DFT results

Calculations on SmZn2 (Imma) with GGA-PBE yield a bulk elastic modulus of 59 GPa.
With GGA-PBE, we obtain for tetragonal CrB (I4₁/amd) a bulk elastic modulus of 303 GPa. Experiment gives CrB (Cmcm) a bulk modulus of 269 GPa (powder, X-ray diffraction under hydrostatic compression).
With r2SCAN meta-GGA, we obtain for BaNiC₂O₆ (R3̄c) a bulk elastic modulus of 88 GPa.
With GGA-PBE, we obtain for Si7C (I-42m) a bulk elastic modulus of 108 GPa.
Calculations on CaRh3B2 (P6/mmm) with r2SCAN meta-GGA yield a bulk elastic modulus of 207 GPa.
With r²SCAN+rVV10, we obtain for Zr₃LuTlS₈ (R3̄m) a bulk elastic modulus of 27 GPa.
Calculations on FeSiO₃ (Pnma) with r2SCAN meta-GGA yield a bulk elastic modulus of 272 GPa. In the lab, FeSiO3 (Pbca) shows a bulk modulus of 101 GPa (295 K, Voigt-Reuss-Hill average of measured elastic constants).
Calculations on ordered MgIn₂.₅Ga₀.₅ (P4/mmm) with GGA-PBE yield a bulk elastic modulus of 39 GPa.
With r2SCAN meta-GGA, we obtain for LuTiTaB6 (P6mm) (no spin) a bulk elastic modulus of 248 GPa.
Calculations on Cu₂MgLa₂ (P4/mbm) with GGA-PBE yield a bulk elastic modulus of 50 GPa.
Calculations on Ni₃CoLi₂Ge₂ (P4̄m2) with r2SCAN meta-GGA yield a bulk elastic modulus of 144 GPa.
With r²SCAN+rVV10, we obtain for Li2CrTi2OF14 (I41/a) a bulk elastic modulus of 25 GPa.
With r2SCAN meta-GGA, we obtain for ULa₂N₃ (Immm) a bulk elastic modulus of 128 GPa.
Calculations on YRu2 (Fd-3m) (no spin) with r2SCAN meta-GGA yield a bulk elastic modulus of 179 GPa.
With r2SCAN meta-GGA, we obtain for BeEuP (P6̄m2) a bulk elastic modulus of 76 GPa.
With r2SCAN meta-GGA, we obtain for Li3Ba3Sn2Bi (P-6m2) (no spin) a bulk elastic modulus of 27 GPa.
Calculations on Ti9Sn2B4S5 (P3m1) with GGA-PBE yield a bulk elastic modulus of 148 GPa.
Calculations on AlSrGe (P6̄m2) with r2SCAN meta-GGA yield a bulk elastic modulus of 52 GPa.
Calculations on Ru₂Cr₂C (P3̄m1) with r2SCAN meta-GGA yield a bulk elastic modulus of 235 GPa.
Calculations on rock-salt TlBr (Fm-3m) with r²SCAN+rVV10 yield a bulk elastic modulus of 22 GPa. Experimentally, TlBr (Pm-3m) has a bulk modulus of 22.4 GPa.
With r2SCAN meta-GGA, we obtain for ordered Mg₀.₂₅Zn₀.₇₅Rh (P4/mmm) a bulk elastic modulus of 175 GPa.
Calculations on VS (P6₃/mmc) with GGA-PBE yield a bulk elastic modulus of 167 GPa.
With r2SCAN meta-GGA, we obtain for BaO (P6₃/mmc) a bulk elastic modulus of 61 GPa. Experiment gives BaO (Fm-3m) a bulk modulus of 72 GPa (powder).
Calculations on YScN2 (R-3m) with GGA-PBE yield a bulk elastic modulus of 176 GPa.
Calculations on Cs2Cd3GeAs4 (C222) with r²SCAN+rVV10 yield a bulk elastic modulus of 29 GPa.
Calculations on InCu₄Y (F4̄3m) with r2SCAN meta-GGA yield a bulk elastic modulus of 116 GPa.
Calculations on Fe₆Mn₄C (Cmmm) with r2SCAN meta-GGA yield a bulk elastic modulus of 154 GPa.
With r2SCAN meta-GGA, we obtain for ordered Sr₀.₅Ca₀.₅Ru₂As₂ (Cmmm) a bulk elastic modulus of 80 GPa.
Calculations on HgB₂O₃F₂ (Cm) with r²SCAN+rVV10 yield a bulk elastic modulus of 54 GPa.
Calculations on Ir₂RhMnSi₂ (Pm) with r2SCAN meta-GGA yield a bulk elastic modulus of 196 GPa.
With r²SCAN+rVV10, we obtain for CsSbClF₃ (I4̄2m) a bulk elastic modulus of 20 GPa.
With r2SCAN meta-GGA, we obtain for Rh₄SrP₃ (P4/mmm) a bulk elastic modulus of 123 GPa.